We ran PBEsol on defect chalcopyrite Ga2MnSe4 (-0.5% [001] uniaxial strain) and found that its maximum site-projected spin moment is 4.061 μ_B, its median of the energy distribution of optical transitions is 4.399 eV, its strain energy is 0.087 meV/atom and its uniaxial stress σ (positive in tension) is -0.164 GPa. Experimentally, unstrained Ga2MnSe4 (I-4) has an ordered moment of 4.8 μB (for Mn, neutron powder diffraction at 4.2 and 3 K).
When Ir8Te5S7 in P1, no. 1 ((001)-plane biaxial strain: -1.2%) is calculated with HSE06, the computed electronic band gap is 0.59 eV.
When PbBeMgSiAs4 in C2, no. 5 is calculated with PET-MAD-S 1.6+D3(BJ) (machine-learned potential), the lowest optical phonon frequency at Γ (imaginary shown as negative) is 40.30 1/cm.
We ran HSE06+D3(BJ) on C6H4BCl3N2Te in C2/m, no. 12 and found that its average electron effective mass is 1.86 mₑ.
We ran r2SCAN on Ag4Co3Sr2 in Fmmm, no. 69 (remark: not the ground state) and found that its net spin moment is 0.49 μB per atom.
We ran PBEsol on Y2Sc2InN5 in Imm2 and found that its V/N is 12.7 A^3/atom.
We ran PBEsol on AlBN2 in R3m, no. 160 (constrained to the GaBN2 lattice) and found that its average electron effective mass is 0.43 mₑ.
We ran WC on Sr2LiAuIn4 in Amm2 and found that its D(E) averaged from about 0.2 eV below to about 0.2 eV above E_F is 0.415 states/eV per atom.